First-principles data

SnPbSSe (Pm), -2.25% uniaxial strain along [010] by LDA (remark: doubtful: the gap is so narrow that the bands may be inverted) -> mean electron mass 0.13 electron masses
WMoN2 (P6_3/mmc), +3% (0001) biaxial strain by vdW-DF-cx -> density of states within about 0.2 eV of the Fermi level 0.394 states/eV per atom
Li6CoPb2 (P-62m) by MACE-MPA-0 (machine-learned potential) -> volume 19 Å³ per atom
brookite titania (Pbca) by PET-OMat-S (machine-learned potential) -> volume 11 Å³ per atom [experiment: volume 10.72 Å³/atom (diffraction)]